rhombohedral Ga₂HfSe₄ (R3m, #160) / HSE06 / calculated least direct gap 2.05 eV / calculated band gap with spin-orbit coupling 1.07 eV
rhombohedral Ti₂TaPo(PO₄)₆ (R3, #146) / r²SCANh / calculated least direct gap 1.09 eV / density 3.73 g/cm³
rhombohedral Ca₄Ga₂As₂Te₃ (R3̄m, #166) / HSE06 / calculated least direct gap 0.43 eV / calculated band gap with spin-orbit coupling 0.34 eV
orthorhombic GaTi₂VO₈ (Pmma, #51) / HSE06 / calculated least direct gap 3.04 eV / calculated band gap with spin-orbit coupling 2.86 eV
tetragonal Ca₂TiO₄ (I4/mmm, #139) / HSE06 / calculated least direct gap 3.76 eV
monoclinic InSbSe (Pm, #6) / r²SCAN+rVV10 / calculated least direct gap 1.37 eV
monoclinic LaLuSiO₅ (P2₁/c, #14) / HSE06 / calculated least direct gap 6.29 eV
LiNbO3-type FeGaO₃ (R3c, #161) / r²SCAN+U / calculated least direct gap 2.77 eV; vs experiment: FeGaO3 (rhombohedral, R3c): band gap = 2.26 eV (film, nanostructure, UV-vis absorption)
tetragonal Pb₂ZrTiO₆ (P4mm, #99) / HSE06 / calculated least direct gap 3.97 eV / density 7.81 g/cm³ / energy above competing phases 29 meV/atom
monoclinic Gd₂W₄O₁₅ (P2₁/c, #14) / HSE06 / calculated least direct gap 5.49 eV / calculated band gap with spin-orbit coupling 5.40 eV
orthorhombic Ir₂Te₃Se₃ (Pmn2₁, #31) / r²SCAN+rVV10 / calculated least direct gap 0.70 eV
tetragonal ZnGeO₃ (P4/mbm, #127) / HSE06 / calculated least direct gap 3.20 eV
defect chalcopyrite HgIn₂Te₄ / HSE06 / calculated least direct gap 1.30 eV; vs experiment: band gap = 0.86 eV (defect chalcopyrite (uncertain), 298 K)
rhombohedral Cd₃(BO₃)N (R3m, #160) / HSE06 / calculated least direct gap 2.70 eV
trigonal Ba₂MgH₆ (P3̄m1, #164) / HSE06 / calculated least direct gap 3.97 eV / calculated band gap with spin-orbit coupling 3.89 eV
trigonal In₈W₇Se₁₅S₇ (P3, #143) / HSE06 / calculated least direct gap 0.88 eV / calculated band gap with spin-orbit coupling 0.70 eV